According to evGW0@r2SCAN, Cs2SnHgBr6 (R-3) (+2.4% (0001) biaxial strain) has a computed VBM–CBM gap of 1.31 eV.
At the HISS level, L12 Ni3Co shows a computed VBM–CBM gap of 0.00 eV.
At the r2SCAN+rVV10 level, MnZn3Te4 (P-42m) (-1.6% (110) biaxial strain) shows a computed VBM–CBM gap of 1.65 eV.
At the optB88-vdW level, ordered Hf0.5Zr0.5Ni2B2 (Cmmm) (applied [001]–[010] shear of +1.2%) shows a computed VBM–CBM gap of 0.00 eV.
At the LAK level, ScSn3C3N (Pm) shows a computed VBM–CBM gap of 2.14 eV.
According to PBEsol+SOC, ZnY2GeO6 (R-3) has a computed VBM–CBM gap of 3.69 eV.
At the HSE12s+SOC level, Y2In2S (R-3m) (+2% (0001) biaxial strain) shows a computed VBM–CBM gap of 0.00 eV.
According to vdW-DF-cx, Au3Zn (P4/mmm) has a computed VBM–CBM gap of 0.00 eV.
At the r2SCAN level, CdRhNiSn (F-43m) shows a computed VBM–CBM gap of 0.00 eV.
At the HSE12s level, MgPtPd2 (P4/mmm) (+2% (001) biaxial strain) shows a computed VBM–CBM gap of 0.00 eV.
According to rSCAN, BaRu2AsP (I4mm) has a computed VBM–CBM gap of 0.00 eV.
According to LDA, half-Heusler TiPtGe (F-43m) (+1% uniaxial strain along [001]) has a computed VBM–CBM gap of 0.85 eV.
According to r2SCAN, Zr4AuGa (I422) has a computed VBM–CBM gap of 0.00 eV.
At the HSE06 level, ordered Hg0.25Cd0.75Se0.25Te0.75 (R3m) shows a computed VBM–CBM gap of 0.50 eV.
At the HSE06 level, Pb5Si3 (P-43m) shows a computed VBM–CBM gap of 0.00 eV.
At the rMS-RPBEl level, Ni2As (P4/nmm) (constrained to the Cu2As lattice) shows a computed VBM–CBM gap of 0.00 eV.
At the HSE06 level, ordered Mg0.5Zn0.5O (I41/amd) (-2.25% biaxial strain in (001), no Poisson relaxation) shows a computed VBM–CBM gap of 3.86 eV. Experimentally, Mg0.5Zn0.5O (alloy) has a band gap of 4.5 eV (film).
At the LDA level, ordered In0.25Ga0.75P0.25Sb0.5As0.25 (Pmm2) (-3% axial strain in the [001] direction) (remark: doubtful: the gap is so narrow that the bands may be crossed or inverted) shows a computed VBM–CBM gap of 0.02 eV.
At the DD-PBE0+SOC level, BaCaIn2Al2Te8 (P422) (-2% biaxial strain in the (001) plane) shows a computed VBM–CBM gap of 1.15 eV.
At the r2SCAN level, Sc2HfN (Immm) (+1.2% (001) biaxial strain) shows a computed VBM–CBM gap of 0.00 eV.
At the r2SCAN level, BaCd2Sb2 (Fmmm) shows a computed VBM–CBM gap of 0.00 eV.
According to HSE03, CoAgSn4 (P4/mmm) has a computed VBM–CBM gap of 0.00 eV.
According to PBEsol, Sc4S3O3 (C2) (on the lattice of Ti4S3O3) has a computed VBM–CBM gap of 1.19 eV.
According to HISS, Li3CoO4 (Cmmm) (remark: not the ground state) has a computed VBM–CBM gap of 1.79 eV.
At the r2SCAN level, cubic BaMoO3 (-3% axial strain in the [111] direction) shows a computed VBM–CBM gap of 0.00 eV.
According to HSE06, ordered AgGaS1.5Te0.5 (C2) (+1.5% (001) biaxial strain) has a computed VBM–CBM gap of 1.81 eV.
According to SCAN, RbYS2 (R-3m) has a computed VBM–CBM gap of 2.73 eV. As measured, RbYS2 (R-3m) has a band gap of 4.04 eV (doped, band edge in photoluminescence excitation).
At the SCAN level, Ru5Pt3 (P-6m2) shows a computed VBM–CBM gap of 0.00 eV.
At the r2SCAN+rVV10 level, B3Al4P3As4 (R3m) shows a computed VBM–CBM gap of 0.83 eV.
According to HSE06, MgSc2GeO6 (R-3) has a computed VBM–CBM gap of 6.64 eV.
According to HSE12s, AuRhO2 (P63/mmc) has a computed VBM–CBM gap of 1.98 eV.
According to HSE06, Li2SnF6 (lithium hexafluorostannate) (P-31m) has a computed VBM–CBM gap of 7.72 eV.